DFT results

Within hybrid DFT (HSE06), 4H-Ge (biaxially strained by +1% in the (0001) plane) (remark: doubtful: the step to a band edge, which was taken from another method's bands, may not hold here) is found to have a theoretical band gap of 0.16 eV.
Ga3PSb2 (P3m1) (uniaxially strained by +3% along [11-20]) was studied in DFT (PBEsol), where its theoretical band gap equals 0.00 eV.
KI (Fm-3m) (at a pressure of 3 GPa) was studied in DFT (PBEsol), where its volume equals 36.5 A^3/atom. Measurements on KI (Fm-3m) at ambient pressure find a volume of 44.09 Å³/atom (diffraction).
Within DFT (PBEsol), W3MoO12 (P4/mmm) ([100]–[001] shear strain: +3.38%) is found to have an energy difference ΔE with respect to the unstrained lattice of 3.328 meV/atom and a shear stress component of 2.293 GPa.
Pr2Fe12Si7 (P-6) was studied in DFT (PBE), where its formation enthalpy equals -0.36 eV atom⁻¹.
Al2B3N5 (C2) was studied in PBE0, where its theoretical band gap equals 5.32 eV.
Within PBE+D3(BJ), BiIn2SbTe6 (R3m) is found to have a volume of 31.4 A^3/atom.
Within DFT (PBEsol), Ga2AlAs2Sb (P3m1) is found to have a volume of 24.7 A^3/atom.
Within DFT (r2SCAN), ScCu2InO4 (P-3m1) is found to have a theoretical minimum vertical band gap of 1.550 eV.
Sn3GeSe4 (Cm) was studied in DFT (r2SCAN) (remark: doubtful: it includes the strain energy of another functional's geometry), where its formation enthalpy equals -0.20 eV atom⁻¹.
Within DFT (PBEsol), Co2Ni2Cu (R-3m) (-1.5% biaxial strain in the (0001) plane) is found to have an a of 2.416 Å, a cell length c of 30.70 Å, a calculated density of 9.594 g cm⁻³, a mean NN distance of 2.416 Å, a minimum distance from Ni to its nearest neighbors of 2.416 Å and a maximum first-shell bond length around nickel of 2.475 Å.
HgZn3S3Se (P3m1) was studied in GLLB-SC, where its theoretical band gap equals 1.91 eV.
Within DFT (PBE), Mn2ZrSnO6 (R3) is found to have a formation enthalpy of -2.05 eV atom⁻¹.
InGa3Se4 (P3m1) was studied in DFT (LDA), where its orientationally averaged effective hole mass (harmonic average) equals 0.118 m0.
CoPt2NiAl4 (I4mm) (biaxially strained by +1% in the (001) plane) was studied in DFT (PBEsol), where its volume equals 13.1 A^3/atom.
Within DFT (PBEsol), Ac3In (P6_3/mmc) is found to have a volume of 36.3 A^3/atom.
CuBiO2 (Immm) was studied in DFT (r2SCAN), where its a equals 3.992 Å, its unit-cell parameter b equals 5.920 Å, its cell length c equals 11.19 Å, its calculated density equals 7.649 g cm⁻³, its mean NN distance equals 1.916 Å and its minimum distance from O to its nearest neighbors equals 1.824 Å.
Within HSE06@PBE, Sn4S7Se (R3m) is found to have a theoretical band gap of 1.64 eV.
TiSiC2 (P3m1) was studied in DFT (PBEsol), where its electron effective mass equals 0.67 m0.
Within LAK, Ge3SiO8 (C2/m) (uniaxially strained by +2% along [001]) is found to have an electron effective mass of 0.31 m0.
PtNi2 (C2/m) was studied in DFT (PBEsol) (remark: doubtful: it includes the strain energy of another functional's geometry), where its formation enthalpy equals -0.02 eV atom⁻¹.
Within DFT (PBE), KLi6BiO6 (R-3m) is found to have an a of 8.518 Å, a cell length c of 7.378 Å, a calculated density of 4.144 g cm⁻³, a mean NN distance of 2.058 Å, a minimum distance from O to its nearest neighbors of 1.967 Å and a maximum first-shell bond length around oxygen of 2.164 Å. When it is measured, a = 8.416, c = 7.294 Å (293 K, diffraction).
B11 ZrAg was studied in EAM (force field) (remark: doubtful: it relaxed to a cell whose proportions differ from the given one's by over 8%), where its volume equals 20.4 A^3/atom. In the lab, it shows a volume of 19.85 Å³/atom (diffraction).
Within DFT (LDA), BaGa2As2 (P2_1/c) (at a pressure of 4.5 GPa) is found to have a theoretical minimum vertical band gap of 1.231 eV.
SnPtS4 (P-3m1) was studied in r²SCAN+rVV10, where its electron effective mass equals 0.41 m0.
KO (P-62m) was studied in HSE06@PBE, where its theoretical band gap equals 4.22 eV.
fluorite TiO2 (Fm-3m) was studied in SCAN, where its volume equals 9.2 A^3/atom. When TiO2 (P42/mnm) is measured, the volume is 10.40 Å³/atom (diffraction).
A 2D sheet of ZrS2 was studied in DFT (LDA), where its VBM depth below vacuum equals 6.38 eV.
TaHf2N3 (Cm) was studied in MACE-MPA-0 (machine-learned potential), where its volume equals 11.5 A^3/atom.
OsSbS (P2_1/c) was studied in DFT (PBEsol), where its theoretical minimum vertical band gap equals 1.312 eV. In experiments on OsSbS (P21/c), the band gap is 1.2 eV (powder, 300 K, handbook value).
Within DFT (PBE), PbGe (F-43m) is found to have an average DOS within approximately ±0.2 eV of the Fermi level of 0.184 states/eV per atom, a mean carrier speed at the Fermi energy of 7.920 10⁵ m/s, a G_VRH of 17.07 GPa, a VRH Young's modulus of 44.29 GPa, a stiffness matrix element C11 of 52.81 GPa and a stiffness matrix element C12 of 28.17 GPa.
Si5C4Ge (I-4) was studied in PET-OMAD-S+D3(BJ) (machine-learned potential), where its volume equals 11.7 A^3/atom.